Compound & Symmetry & System & Method & Result & experimental value \\
\hline
Na2PdH6 & Fm-3m & - & HSE06+BSE & binding energy of the lowest Q = 0 exciton 0.778 eV; E$_{X}$ (lowest bright state) 4.204 eV; index of refraction n at a wavelength of 589 nm accounting for electron-hole attraction 2.189 & - \\
Ca$_{2}$BaO$_{3}$ & Immm, No. 71 & - & MACE-MPA-0 (machine-learned potential) & lowest q = 0 optical phonon frequency ν$_{opt}$ (minus sign if imaginary) -87.89 cm^-1 & - \\
AlCuW$_{2}$ & Pmmm, No. 47 & using the Ti$_{2}$CuAl cell parameters & r²SCAN+SOC & computed VBM–CBM gap 0.00 eV & - \\
Ge$_{4}$RuP$_{4}$ & P1, No. 1 & (001) plane strained biaxially by -1.5% & PET-MAD-S 1.6 (machine-learned potential) & cell volume per atom 17.9 Å³ per atom & - \\
NiBi2 & C2/m & +2.4% uniaxial strain along [001] & HSE & cell volume per atom 23.7 Å³ per atom & - \\
SnCd$_{4}$SiO$_{8}$ & I$\bar{4}$, No. 82 & - & MACE-MPA-0 (machine-learned potential) & heat of formation -1.64 eV per atom & - \\
HgInPTe & R3m & -1.5% biaxial strain in the (10-10) plane & PET-MAD-S 1.6 (machine-learned potential) & lowest q = 0 optical phonon frequency ν$_{opt}$ (minus sign if imaginary) 28.24 cm^-1 & - \\
pyrite-type magnesium dioxide & - & uniaxial [001] strain of +3% & HSE & computed smallest direct gap 6.546 eV; strain energy per atom 5.555 meV/atom; stress along the uniaxial loading direction (positive for tension) 6.128 GPa & MgO2 (Pa-3): optical gap = 4.41 eV (nanostructure, UV-Vis absorption) \\